Crystal	Space group	Case	Theory	Remark	Result	lab value
SnSb	Fm-3m	on the lattice of SnAs	r2SCAN meta-GGA	doubtful	density of states within about 0.2 eV of the Fermi energy 0.295 states/eV per atom	-
zinc blende AlP	#216	[110], [001] shear strain component = +1.2%	WC	-	calculated bandgap 1.40 eV	unstrained AlP (zincblende, F-43m): band gap 2.52 eV (300 K, indirect)
AlB<sub>2</sub>N<sub>3</sub>	#119	-0.5% isotropic strain within the (100) plane	DFT-LDA	-	strain-induced change in total energy 1.034 meV/atom; mean biaxial stress (tension positive) -4.136 GPa	-
zinc-blende ZnSe	F-43m	+2% biaxial strain in the (111) plane	DFT (PBE)	-	calculated bandgap 0.93 eV	unstrained ZnSe (F-43m): band gap 2.7 eV (bulk)
LaCo<sub>2</sub>B<sub>2</sub>	#139	-	optB88-vdW	-	density of states within about 0.2 eV of the Fermi energy 0.442 states/eV per atom	-
CdAlInSe<sub>4</sub>	#82	-	PET-OMAD-S (machine-learned potential)	-	θ<sub>D</sub> from elastic constants 206.1 K	-
Y<sub>3</sub>ScNi<sub>4</sub>Bi<sub>4</sub>	#215	-	DFT (PBEsol)	-	ρ<sub>calc</sub> 9.011 g/cm³; average nearest-neighbor distance 2.725 angstrom; lattice constant a 6.339 angstrom; average distance from Y to its 4 nearest neighbors 2.766 angstrom; average distance from Sc to its 4 nearest neighbors 2.683 angstrom	-
MgNiAs	#216	-	DFT-LDA	-	enthalpy of formation -0.46 eV atom⁻¹	-
ordered Hf<sub>0.5</sub>Zr<sub>0.5</sub>N	#129	-	SevenNet-0 (machine-learned potential)	-	c<sub>44</sub> 76.01 GPa; Poisson's ratio (Hill) 0.346; longitudinal acoustic velocity (polycrystalline average) 6.173 km/s; aggregate shear-wave velocity V<sub>S</sub> 2.996 km/s; θ<sub>D</sub> from elastic constants 437.8 K	-
RuIrCuPt	#99	-	r2SCAN meta-GGA	-	density of states within about 0.2 eV of the Fermi energy 0.672 states/eV per atom; shear modulus (VRH average) 141.2 GPa; E<sub>VRH</sub> 360.4 GPa; c<sub>11</sub> 533.7 GPa; c<sub>12</sub> 123.1 GPa; c<sub>13</sub> 193.3 GPa	-
MgZnO2	R-3m	+0.75% biaxial strain in the (11-20) plane	PET-OMAD-S (machine-learned potential)	-	mean atomic volume 9.6 Å³ per atom	-
BN	#216	-	GW (G0W0 from PBE)	-	calculated bandgap 5.98 eV	band gap 6.4 eV (cubic)
YGa2	P6/mmm	+3.6% biaxial strain in the (0001) plane	r2SCAN meta-GGA	-	calculated bandgap 0.00 eV	unstrained YGa2 (C32, P6/mmm): band gap 0 eV (a metal, no gap)
TiWC	#156	-	r2SCAN meta-GGA	without LO-TO splitting	highest optical phonon frequency at Γ 677 cm-1	-
InBr	#63	-	HSE06@PBE	-	calculated minimum direct energy gap 1.460 eV	smallest direct gap 2.33 eV (2 K, polarised reflection)
K4H3I	Pm-3m	-	DFT (PBEsol)	-	calculated bandgap 2.95 eV	-
LiGaSi	F-43m	-	PET-OMAD-S (machine-learned potential)	-	bulk modulus B<sub>0</sub> 61 GPa	-
Sc<sub>2</sub>AlN<sub>3</sub>	#139	-	DFT (PBEsol)	-	mean atomic volume 10.4 Å³ per atom	-
IrAg	#187	-	DFT (PBE)	-	enthalpy of formation 0.40 eV atom⁻¹	-
TaAl2	I4/mmm	-	DFT (PBEsol)	-	density of states within about 0.2 eV of the Fermi energy 0.639 states/eV per atom; average band velocity magnitude at E<sub>F</sub> 5.128 10⁵ m/s; isotropically averaged Drude plasma energy 6.210 eV; unscreened plasma energy in the basal plane 5.948 eV; Drude ħω_p (c-axis component) 6.703 eV; direction-averaged ρλ 8.596 10⁻¹⁶ Ω m²	-
ordered Mg<sub>0.875</sub>Zn<sub>0.125</sub>	#187	-	r2SCAN meta-GGA	-	mean atomic volume 21.0 Å³ per atom	-
W2RhAl5	P4/mmm	-	DFT (PBEsol)	-	bulk modulus B<sub>0</sub> 173 GPa	-
Cd<sub>2</sub>HgSeTe<sub>2</sub>	#119	-	DFT (PBE)	-	mean atomic volume 34.0 Å³ per atom	-
LaZn<sub>5</sub>	#191	-	DFT-LDA	-	mean atomic volume 16.7 Å³ per atom	volume 18.36 Å³/atom (296 K, diffraction)
antifluorite Na<sub>2</sub>S	-	-2% isotropic strain within the (001) plane	HSE06@PBE	-	calculated bandgap 3.58 eV	-
ordered ZnS<sub>0.5</sub>Te<sub>0.5</sub>	#156	under 2 GPa	PBE0@PBE	-	calculated minimum direct energy gap 1.880 eV	-
AlZrC2	R-3m	-	DFT (PBEsol)	-	lowest ω<sub>opt</sub>(Γ) (< 0 if imaginary) 192.0 cm-1; phonon contribution to the basal-plane electrical resistivity at room temperature 18.06 micro-ohm cm; c-axis ρ<sub>e</sub>-ph at room temperature 22.19 micro-ohm cm; λ<sub>ep</sub> 0.621; mean free path of electrons at room temperature 4.657 nm	-
D022 NbAl<sub>3</sub>	-	+2% [110] uniaxial strain, lateral dimensions fixed	PET-MAD-S 1.6 (machine-learned potential)	without LO-TO splitting	highest optical phonon frequency at Γ 349 cm-1	-
cubic perovskite cesium cadmium fluoride	-	+1% biaxial strain in the (001) plane	DFT-LDA	-	calculated bandgap 2.94 eV	-
TiNbC<sub>2</sub>	#166	in the TiCrC<sub>2</sub> lattice	MS2	-	density of states within about 0.2 eV of the Fermi energy 0.265 states/eV per atom; average band velocity magnitude at E<sub>F</sub> 7.136 10⁵ m/s	-
LuAuSn	F-43m	-	DFT-LDA	without LO-TO splitting	highest optical phonon frequency at Γ 148 cm-1	-
Pb3CdSe4	R-3m	-	DFT (PBEsol)	-	enthalpy of formation -0.52 eV atom⁻¹	-